First-principles data

Task: estimate the PBEsol result for MoP (P63/mmc) (started as P63/mmc).
Answer: ΔE_f -0.74 eV atom⁻¹

Q: What does PET-OMat-S (machine-learned potential) give for ZrTiNi2Si4 (Pm) (+4.5% biaxial strain in the (010) plane)?
A: The ΔE vs. the undeformed cell is 32.63 meV atom⁻¹ and the half-trace of the in-plane stress tensor (compression negative) is 7.783 GPa.

Q: What does PET-OMat-S (machine-learned potential) give for Cu2FeSnS4 (I-42m)?
A: The volume per atom is 20.0 A^3/atom.
Experiment gives it a volume of 19.91 Å³/atom (diffraction).

Task: estimate the PBE result for Sc2O3 (R-3c) (remark: doubtful: it includes the strain energy of another functional's geometry).
Answer: ΔE_f -3.51 eV atom⁻¹
Experimentally, Sc2O3 (Ia-3) has a formation enthalpy of -1910.6 kJ/mol.

Q: What does PBE0@PBE give for cubic GaAs (+2.25% shear strain between [110] and [001])?
A: The calculated bandgap energy is 1.68 eV.
Experimentally, unstrained GaAs (zincblende, F-43m) has a band gap of 1.42 eV (300 K, spectroscopic ellipsometry).

Q: What does BLYP give for PdNi7Ge4Si4 (Pm) (+0.8% uniaxial strain along [001])?
A: The density of states within about 0.4 eV of the Fermi energy is 0.309 states/eV per atom.

Task: estimate the PBE result for Na2SeO (P-6m2) (at 5 GPa).
Answer: calculated E_g (direct) 0.325 eV

Q: What does HSE06@PBE give for CdI2-type MgBr2 (+1% biaxial strain in the (0001) plane)?
A: The calculated E_g (direct) is 5.411 eV.
Measurements on unstrained MgBr2 (P-3m1) find a band gap of 8.2 eV.

Task: estimate the PBE result for TiP (Fm-3m).
Answer: volume per atom 15.5 A^3/atom

Q: What does LDA give for GePbCSn (P3m1)?
A: The density of states within about 0.2 eV of the Fermi energy is 0.360 states/eV per atom.

Task: estimate the r2SCAN+D3(BJ) result for NbVReWS8 (Pmm2).
Answer: density 5.995 g cm⁻³, average nearest-neighbor distance ⟨d_NN⟩ 2.380 Å, a-axis lattice constant 3.232 Å, b-axis lattice constant 11.94 Å, unit-cell parameter c 5.532 Å and mean V-site bond distance (CN = 6) 2.361 Å

Task: estimate the PET-OMat-S (machine-learned potential) result for SnGeSi4 (Imm2) (-2.25% biaxial strain in the (001) plane).
Answer: lowest zone-center optical phonon frequency (negative if imaginary) 74.46 cm-1

Q: What does SevenNet-0 (machine-learned potential) give for ordered Cd0.5Zn0.5S0.5Se0.5 (Pmm2) (-0.8% biaxial strain in the (001) plane)?
A: The ΔE vs. the undeformed cell is 0.505 meV atom⁻¹ and the half-trace of the in-plane stress tensor (compression negative) is -0.411 GPa.

Task: estimate the revTPSS result for Ag4PdNiSn2 (Pm).
Answer: density of states within about 0.2 eV of the Fermi energy 0.403 states/eV per atom

Task: estimate the PBE result for rock-salt MgO.
Answer: ε(0) 10.9
Experimentally, it has a static permittivity of 9.6 (cubic).

Task: estimate the r2SCAN result for WMo2N3 (Cm).
Answer: density of states within about 0.4 eV of the Fermi energy 0.445 states/eV per atom and total energy with respect to the C2/m configuration with 50% unlike-atom pairs 0.667 meV atom⁻¹

Q: What does PBEsol give for rhombohedral BiFeO3 (R3c) (-2.25% biaxial strain in the (0001) plane)?
A: The largest atomic spin magnetic moment is 3.639 Bohr magnetons.
Measurements on BiFeO3 (R3c) find an ordered moment of 3.9 μB (for Fe, give or take 0.2, including the spin that spreads onto neighbouring oxygen, at 5 K, by inelastic neutron scattering, on a single crystal).

Q: What does MACE-MPA-0 (machine-learned potential) give for TaW2N3 (Cm)?
A: The bulk modulus is 405 GPa.

Task: estimate the PBE result for MoTaTe4 (P-6m2).
Answer: density of states within about 0.2 eV of the Fermi energy 0.530 states/eV per atom

Q: What does PBEsol give for BaPbZr2O6 (Amm2) (-2% biaxial strain in the (100) plane)?
A: The volume per atom is 14.1 A^3/atom.

Task: estimate the PBE result for Sc5AlN6 (P31m).
Answer: bulk modulus 160 GPa

Q: What does r2SCAN give for Sc2AlN3 (Immm)?
A: The a-axis lattice constant is 3.071 Å, the b-axis lattice constant is 4.446 Å, the unit-cell parameter c is 9.208 Å, the density is 4.198 g cm⁻³ and the average nearest-neighbor distance ⟨d_NN⟩ is 2.131 Å.

Task: estimate the PBEsol result for ordered Cd0.2Zn0.8S (R3m) (-1.2% biaxial strain in the (0001) plane).
Answer: a-axis lattice constant 3.797 Å, unit-cell parameter c 47.94 Å, density 4.447 g cm⁻³, average nearest-neighbor distance ⟨d_NN⟩ 2.329 Å, distance from cadmium to the closest atom in its first coordination shell 2.462 Å and maximum first-shell Cd–neighbour separation r_max 2.501 Å

Task: estimate the MACE-MPA-0 (machine-learned potential) result for ordered Hf0.6Ti0.4N (R-3m) (-2.4% biaxial strain in the (0001) plane).
Answer: ΔE vs. the undeformed cell 18.70 meV atom⁻¹ and half-trace of the in-plane stress tensor (compression negative) -11.72 GPa

Q: What does r2SCAN+rVV10 give for ordered In0.5Ga0.5Se0.25Te0.75 (Fmm2)?
A: The m_h* (harmonic average over directions) is 0.335 m0.

Task: estimate the r2SCAN result for ordered Mg0.5Hg0.5S (P-4m2).
Answer: volume per atom 24.2 A^3/atom

Q: What does PBEsol give for KV2O5 (Pmmn)?
A: The bulk modulus is 43 GPa.

Task: estimate the PBE result for NiHfF6 (Fm-3m).
Answer: bulk modulus 86 GPa

Task: estimate the LDA result for Eu2HgIn (Fm-3m).
Answer: mean Fermi velocity ⟨v_F⟩ 4.748 10⁵ m/s and largest atomic spin magnetic moment 7.036 Bohr magnetons

Task: estimate the PBEsol result for NbP (P-6m2).
Answer: volume per atom 15.6 A^3/atom

Task: estimate the PET-OMat-S (machine-learned potential) result for MoReS4 (P-6m2) (remark: doubtful: it includes the strain energy of another functional's geometry).
Answer: ΔE_f -0.56 eV atom⁻¹

Q: What does optB86b-vdW give for Li2PdI6 (I4/mmm) (at 1.5 GPa)?
A: The calculated bandgap energy is 0.00 eV.